r2SCAN+U run on Sr2CoCrO6 (strontium cobalt chromium oxide) (space group Cm) finished: atomic volume = 11.5 Å^3/atom
r2SCAN run on Cd2TiO4 (cadmium titanium oxide) (space group Pbam), neutral O vacancy finished: total magnetic moment change ΔM upon vacancy formation = 0.00 μB
PBEsol run on Sc7Ga2Te2 (scandium gallium telluride) (space group Imm2) finished: area-weighted mean surface energy from the Wulff construction = 1.11 J/m2, Wulff area fraction of the main facet family = 30 %, flatness of the equilibrium crystal shape = 1.014, elongation ratio of the Wulff shape = 1.3, sphericity of the Wulff shape = 0.95, formation energy E_f of 5 nm NPs = -0.555 eV per atom
r2SCAN run on BeThN (space group Cmcm), neutral N vacancy, N-rich finished: formation enthalpy = 4.30 eV
a hybrid's calculation of manganese's light (HSE06 ΔSCF on r2SCAN+U's structure, scaled to measurement) run on CaSnF6 (space group R-3) finished: Mn²⁺ emission energy = 2.333 eV
r2SCAN run on Co2AlSi2 (cobalt aluminum silicide) (space group P-3m1), P at an interstitial site (remark: with one Al atom pushed out of its site) finished: partial atomic volume of a single added P atom = 6.3 Å³
the study of a defect (r2SCAN, against HSE06's band edges) run on SrSiO3 (space group Pm-3m), Mo on Si's site finished: E_f(defect) at E_F = (E_V + E_C)/2 for the most favorable chemical potentials = -0.26 eV
r2SCAN run on NiBe intermetallic (space group Pm-3m) finished: modulus of rigidity = 70 GPa, Young's modulus = 188 GPa [measured: Young's modulus 186 GPa]
r2SCAN run on Ba3In2O6 (barium indium oxide) (space group I4/mmm) finished: calculated density = 6.40 g/cc, decomposition energy ΔE_d (compound minus competing phases) = -16 meV per atom, cohesion energy = 4.94 eV per atom
RPBE run on Ti3GeN (space group Cmcm), (130) facet finished: DFT (RPBE) adsorption energy for O* = -2.58 eV
PBEsol run on HoRhIn intermetallic (space group P-62m) (remark: 4f moments left out) finished: magnetic moment = 0.00 μB/atom
r2SCAN run on Fe6Ge2Si (space group P-62m) finished: modulus of rigidity = 68 GPa, Young's modulus = 180 GPa
r2SCAN run on ScPd5Sn intermetallic (space group P4/mmm) finished: magnetic moment = 0.00 μB/atom
r2SCAN+rVV10 run on Cs3SbI (space group C2/m) finished: modulus of rigidity = 5 GPa, Young's modulus = 12 GPa
a hydrogen-like model (on r2SCAN+rVV10's band mass) run on In2Te5(I), Al at an interstitial site (remark: a hydrogen-like estimate) finished: HSE06 donor charge transition level below the conduction band minimum = 0.01 eV
HSE06+D3 run on MgIn2Te2S2 (space group R-3m) finished: magnetic moment = 0.00 μB/atom
r2SCAN+rVV10 run on Sc5Co2In4 intermetallic (space group Pbam) finished: modulus of rigidity = 54 GPa, Young's modulus = 135 GPa
r2SCAN run on Pt9Ag17Al (space group R3m), (10-11) surface finished: surface energy = 1.15 J/m2
r2SCAN+rVV10 run on ZrPt8 intermetallic (space group I4/mmm) finished: compression modulus = 267 GPa
HSE06 run on Rb2LiGaF6 (space group R-3m) finished: calculated smallest valence-to-conduction band separation at the same k-point = 8.89 eV, calculated band gap with SOC = 8.89 eV
the RPA on the rivals' mixture (on r2SCAN's orbitals) run on Cu3Ge (copper germanide) (space group Pm-3m) finished: energy relative to the competing phase assemblage in the random-phase approximation = 11 meV per atom
r2SCAN run on Gd2SiI2 (space group P-3m1) finished: largest atomic magnetic moment = 7.06 μB, saturation magnetization = 0.00 T, energy change from FM to the most stable non-FM ordering = -14 meV per magnetic atom
r2SCAN run on Fe4Pd5 intermetallic (space group I4/mmm) finished: atomic volume = 13.9 Å^3/atom
r2SCAN+D4 run on hexagonal GeSb4Te7 finished: compression modulus = 31 GPa